DFT results

formula & symmetry & system & lab value & functional & result \\
\hline
NiRuGe₂ & Pmn2₁, no. 31 & (010) surface plane, d_slab = 11.2 Å & - & r²SCAN & surface energy γ 2.43 J m⁻² \\
ordered Mo₀.₅W₀.₅Se₂ & C2/m, no. 12 & - & Mo0.5W0.5Se2 (monolayer, P63/mmc): optical gap = 1.57 eV (monolayer, 300 K, photoluminescence) & HSE06@PBE & computed E_g 1.24 eV \\
ScGe2SbTe5 & P3m1 & Cl substituting for Te (next to 6 Ge), 5% Cl & - & r2SCAN+rVV10 & a 4.204 angstrom; cell length c 17.11 angstrom; average bond length at the dopant site (6 nearest neighbors) 3.035 angstrom; volume change per atom 0.114 % \\
TaNb3Se8 & P2/m & - & - & WC & N(E) within ~0.4 eV of E_F 0.639 states/eV per atom \\